DFT results

Task: estimate the r2SCAN+rVV10 result for CsCaBi (P-62m).
Answer: magnetization M 0.0 μB/atom

Task: estimate the r²SCAN result for SrEuCu4O4 (I-4m2).
Answer: largest atom-resolved magnetic moment 6.68 Bohr magnetons, saturation magnetic polarisation Js 0.57 T, spin polarization ratio at the Fermi energy (absolute value) 98 % and energy gain of the FM state over the most stable alternative spin configuration 3 meV per magnetic atom

Q: What does r²SCAN give for CuTa3S6 (C2/m)?
A: The ΔHf is -1.1 eV atom⁻¹.

Q: What does r2SCAN+rVV10 give for KLiBe2As2 (P-3m1)?
A: The crystallographic density Dx is 3.18 g/cc, the signed distance to the hull of all other phases (positive above) is 21 meV per atom and the cohesion energy is 3.28 eV atom⁻¹.

Task: estimate the r²SCAN result for Ni2In3 (P-3m1).
Answer: ΔHf -0.2 eV atom⁻¹
When it is measured, the formation enthalpy is -103.6 kJ/mol (298.15 K, experimental value quoted from Schmid).

Q: What does r²SCAN give for YPtSn (P-62m)?
A: The average volume per atom is 22 Å^3/atom.

Q: What does r²SCAN give for Ce2Ru5B4 (Fmmm) (non-spin-polarized)?
A: The incompressibility is 201 GPa.

Q: What does r²SCAN give for LuPtPb (P-62m)?
A: The average volume per atom is 22 Å^3/atom.

Q: What does r²SCAN give for Na4Al3Ti3O12Cl (P63)?
A: The ΔHf is -2.9 eV atom⁻¹.

Q: What does r²SCAN give for Cs2Ag2BeP2 (C2/m)?
A: The smallest direct gap of the r2SCAN band structure underlying the model is 2.31 eV.

Task: estimate the r2SCAN+rVV10 result for α-CsPbCl3.
Answer: incompressibility 27 GPa
When it is measured, the bulk modulus is 20.5 GPa (cubic perovskite, single crystal, 323 K, adiabatic, Hill average from single-crystal elastic constants, ultrasonic pulse).

Q: What does r2SCANh give for La3BN4 (R-3c)?
A: The ΔHf is -1.5 eV atom⁻¹.